DFT results

- ordered TaW0.5Mo0.5P2 (Cm, No. 8), neutral Mo antisite on the Ta site (site 1 of 2), supercell size: 24 atoms, reference: pure elements: LAK (remark: doubtful: it includes the strain energy of another functional's geometry) E_f 0.58 eV
- Ta2NbC3 (P-3m1), P substituting for C (next to 3 Nb and 3 Ta), 1 in 12: r²SCAN substitutional energy 1.73 eV
- Ni4Pt (C2/m, No. 12), (100) facet, film thickness 10.8 Å: GGA-PBEsol mean NN distance 2.421 Å, vertical distance between the film's topmost and bottommost nuclei 9.612 Å, minimum nearest-neighbour distance 2.356 Å
- W2Ta (Fmmm, No. 69): PET-OMat-S (machine-learned potential) atomic volume 16.8 A^3/atom
- Mg3ZnSi4N8 (P1): PET-MAD-S 1.6 (machine-learned potential) aggregate shear-wave velocity VS 5.616 km s⁻¹, θD from elastic constants 845.7 K
- ordered AlP0.5As0.5 (Cm, No. 8), -3.6% in-plane biaxial strain, (11-20)-oriented (pseudocubic {110}): HSE06@PBE computed largest Eg near the Fermi energy 1.442 eV, computed energy gap between occupied and unoccupied states 1.442 eV
- ordered In0.5Al0.5Sb (P-4m2, No. 115), substitutional Ge impurity at the Sb site, 1-in-16 replacement: r²SCAN substitutional energy 0.91 eV
- fct FePt, (110) facet, film thickness 9.5 Å: AM05 net magnetization 1.70 μB/atom
- WIrO5 (Amm2, No. 38), (110) facet, film thickness 4.1 Å: r²SCAN DOS within ~0.2 eV of EF 0.342 states/eV per atom
- Na3AgF4 (Pm-3m): PBE+rVV10L electron effective mass 0.49 m₀
- VC (Immm): GGA-PBEsol atomic volume 8.7 A^3/atom; vs experiment: VC (Fm-3m): volume 9.14 Å³/atom (diffraction)
- PbCsBrCl2 perovskite (P4/mmm, No. 123): GGA-PBEsol (remark: doubtful: the cell and its end members may not have kept one structure) mixing energy relative to CsPbBr3 and CsPbCl3 in the Pm-3m structure 1.626 meV per atom
- AlGaTi (I41md, No. 109), neutral Ti vacancy (next to 6 Al, 4 Ga and 2 Ti), supercell size: 24 atoms: GGA-PBEsol (remark: doubtful: the average over energy may be far from the value at the Fermi level itself, and can even change the other way) DOS within ~0.4 eV of EF 0.427 states/eV per atom
- BiCrO3 (R32), neutral O vacancy (2-fold site), 30-atom cell: GGA-PBE total magnetic moment per cell 18 μB, maximum site-projected spin moment 2.846 μB
- Sn2Si3C4Ge (P3m1), neutral Ge-on-C antisite (next to 1 Si), 40-atom cell: GGA-PBE DOS within ~0.4 eV of EF 0.104 states/eV per atom
- ordered Si0.5Ge0.5O2 (C2221, No. 20): GGA-PBE (remark: doubtful: it includes the strain energy of another functional's geometry) ΔHf -2.18 eV per atom
- MoTe2, Re substituting for Mo in a sheet, 14.3% Re: LDA work function Φ 3.95 eV
- ordered Ga0.5Al0.5P0.5Sb0.5 (R3m, No. 160), neutral Sb antisite on the Ga site, supercell size: 28 atoms, reference: pure elements: GGA-PBE E_f 1.40 eV
- Mg4AsCl5 (P31m, No. 157), substitutional Br impurity at the Cl site (site 2 of 2), 1-in-15 replacement: GGA-PBE computed largest Eg near the Fermi energy 2.438 eV, computed energy gap between occupied and unoccupied states 2.438 eV
- Ga2InAl3N6 (P1, No. 1): GGA-PBE Γ-point frequency of the computational cell's topmost phonon branch 715.2 cm⁻¹, mixing energy relative to AlGaN2 and AlInN2 in the Cm structure 12.76 meV per atom
- La2SO6 (C2/c, No. 15), (001) facet, film thickness 4.0 Å: LDA electron affinity χ 1.37 eV
- SnSi3 (Fmm2), (010) surface, 4.8 Å film, hydrogen-capped: GGA-PBEsol electron affinity χ 3.94 eV
- NiMnP (Pnma, No. 62), (010) facet, film thickness 3.4 Å: GGA-PBE (remark: doubtful: it includes the strain energy of another functional's geometry) specific surface energy 1.85 J/m2
- L10 FeNi: MEAM (force field) atomic volume 11.5 A^3/atom; vs experiment: volume 11.49 Å³/atom (diffraction)
- ordered Sn0.5Ge0.5O2 (P-421m, No. 113), (100) facet, film thickness 9.3 Å: GGA-PBE valence band maximum below the vacuum level 7.96 eV
- SnSeS (Imma, No. 74), (110) facet, film thickness 10.6 Å: LDA (remark: doubtful: it includes the strain energy of another functional's geometry) specific surface energy 0.44 J/m2
- AuHf2 (I4/mmm, No. 139), neutral Hf vacancy, (001) biaxial strain ε = -0.75%, 27-atom cell, Hf-rich limit: GGA-PBEsol E_f 3.42 eV
- SnRuBa2O6 (Fm-3m, No. 225): MACE-MPA-0 (machine-learned potential) bulk modulus B0 129 GPa
- ordered Al0.25In0.25Ga0.5P (I-42m, No. 121): GFN1-xTB (tight binding) atomic volume 22.8 A^3/atom
- PtLaSb (F-43m, No. 216): MACE-MPA-0+D3(BJ) (machine-learned potential) Γ-point frequency of the computational cell's topmost phonon branch 149.6 cm⁻¹
- rhombohedral antimony, (0001) facet, film thickness 18.4 Å: PBE+D4 DOS within ~0.2 eV of EF 0.110 states/eV per atom
- rock-salt strontium oxide (Fm-3m, No. 225): GGA-PBE atomic volume 17.6 A^3/atom; vs experiment: volume 14.99 Å³/atom (diffraction)